[PET-OMAD-S (machine-learned potential)] Ge5C (space group P-6m2): lowest zone-centre optic mode frequency (negative when imaginary) = 38.05 1/cm
[AM05] Sn2Pb2S3Se (space group Cm): enthalpy of formation = -0.5 eV atom⁻¹
[DFT (r2SCAN)] Pb4Hg2Se5Te (space group P-3m1): N(E) within ~0.4 eV of EF = 0.191 states/eV per atom
[MACE-MPA-0 (machine-learned potential)] MgGa5O8 (space group F-43m): atomic volume = 11 Å³/atom
[LAK] B19 TiPt: atomic volume = 16 Å³/atom [measured: TiPt (Pm-3m): volume 16.26 Å³/atom (diffraction)]
[r2SCAN+D3(BJ)] tetragonal LaYO2Te (space group #107): average ε∞ = 6.324, long-wavelength refractive index n∞ averaged over polarisation directions = 2.515, double refraction (ne − no) = -0.245
[DFT (PBEsol)] BaCu2S2 (space group I41/amd): average ε∞ = 6.227, long-wavelength refractive index n∞ averaged over polarisation directions = 2.495, lowest zone-centre optic mode frequency (negative when imaginary) = 21.81 1/cm
[r2SCAN+rVV10] trigonal Sn2S2SeTe (space group #156), uniaxial [1-100] strain of -0.5%: N(E) within ~0.2 eV of EF = 0.189 states/eV per atom